Computed values

Hf4Mn in Ibam, no. 72, +0.5% (001) biaxial strain
functional: PBEsol
electronic DOS in a window of about ±0.2 eV centered on the Fermi energy: 1.183 states/eV per atom
DOS spin polarization near EF: -5.97 %
largest local spin magnetic moment μ_spin: 0.776 μ_B
strain energy: 0.496 meV per atom
mean in-plane stress σ∥ (positive = tensile): 0.824 GPa

SbCl5 in P63/mmc, no. 194, at 1.5 GPa
functional: r2SCAN+D4
calculated band gap Eg: 1.84 eV

LaCoPtSi2 in P4/nmm, no. 129
functional: HSE06
E_form: -0.93 eV atom⁻¹

Cd6S5Se in R3m
functional: r2SCAN
mh* (harmonic average over directions): 0.433 mₑ

Co2NiAl in Fm-3m, no. 225, -0.8% [111] uniaxial strain
functional: BEEF-vdW
electronic DOS in a window of about ±0.2 eV centered on the Fermi energy: 0.813 states/eV per atom
mean carrier speed at the Fermi energy: 2.576 10⁵ m/s
DOS spin polarization near EF: -41.19 %
largest local spin magnetic moment μ_spin: 1.117 μ_B
strain energy: 0.875 meV per atom
axial stress under uniaxial loading (tensile positive): -2.869 GPa

VMo2TaSe8 in P3m1, no. 156, -1.5% [11-20] uniaxial strain
functional: mBEEF
electronic DOS in a window of about ±0.4 eV centered on the Fermi energy: 0.182 states/eV per atom
DOS spin polarization near EF: 2.88 %
largest local spin magnetic moment μ_spin: 1.300 μ_B

Fe6PtPdNi2 in P4mm, no. 99, -1.5% (001) biaxial strain
functional: HISS
largest local spin magnetic moment μ_spin: 3.386 μ_B

HfZrSe2Te2 in P-3m1, no. 164, +1% (0001) biaxial strain
functional: HSEsol
calculated band gap Eg: 0.28 eV

2H-ScCuO2 in P63/mmc, no. 194, +1.5% [0001] uniaxial strain
functional: M06-2X
remark: doubtful: the step to a band edge, which was taken from another method's bands, may not hold here
calculated band gap Eg: 7.03 eV
lab value: unstrained ScCuO2 (phase not stated): optical gap 3.3 eV

Sc2PdSb3 in P-4m2, no. 115, +1.5% (001) biaxial strain
functional: PBEsol
volume: 22.2 Å^3/atom

ordered Hf3Al0.5Ga0.5 in P-6m2, no. 187
functional: LDA
remark: doubtful: it includes the strain energy of another functional's geometry
E_form: -0.24 eV atom⁻¹

HfS3 in P21/m, no. 11, -3% [100] uniaxial strain
functional: HSE06+D3
longest S–X distance (X = first-shell neighbor): 2.640 Å
mean transverse strain ε_trans: 0.428 %

HfCuF6 in R-3, no. 148
functional: SevenNet-0 (machine-learned potential)
remark: without LO-TO splitting
highest phonon wavenumber at q = 0 (without LO–TO splitting): 588 1/cm

Na3CaYSe4 in P-43m, no. 215
functional: PBEsol
mh* (harmonic average over directions): 1.136 mₑ
G_VRH: 9.34 GPa
VRH Young's modulus: 25.77 GPa
elastic stiffness coefficient c11: 48.78 GPa
elastic stiffness coefficient c12: 29.27 GPa

Cd2ZnS2Te in P3m1, no. 156, +0.75% [1-100] uniaxial strain
functional: PBEsol
volume: 25.8 Å^3/atom

Al4Se4TeS in Pmm2, no. 25
functional: HSE06
calculated band gap Eg: 3.28 eV

MgHg2Be2Te5 in I-4m2
functional: revTPSS
effective mass of electrons: 0.11 mₑ

K3FeO4 in I4/mmm, no. 139
functional: HSE06
calculated band gap Eg: 1.14 eV

Li4Ba2SrCaBi4 in C2/m
functional: r2SCAN
lattice parameter a: 19.18 Å
unit cell dimension b: 4.958 Å
c-axis lattice parameter: 8.591 Å
crystal density: 5.756 g/cm3
average nearest-neighbour interatomic distance: 3.061 Å
β angle of the conventional unit cell: 116.6 °

Pd8Sn3 in C2/m, no. 12, +4.5% [100] uniaxial strain
functional: r2SCAN+D3(BJ)-ATM
volume: 16.2 Å^3/atom

FrKLiAuTe2 in P3m1, no. 156
functional: HSE06
calculated min. direct gap: 0.224 eV

spinel Ag2MoO4
functional: PBE0
calculated band gap Eg: 4.37 eV
lab value: optical gap 3.38 eV (the highest of five samples, the lowest being 3.30 eV, at an unstated temperature, by diffuse reflectance, on a powder)

Ca2CoCuN2 in Pmmm
functional: BLYP
largest local spin magnetic moment μ_spin: 0.997 μ_B

α-cristobalite GeO2 in P41212, no. 92, +0.8% (100) biaxial strain
functional: r2SCAN
calculated min. direct gap: 4.075 eV
lab value: unstrained GeO2 (rutile, P42/mnm): band gap 4.68 eV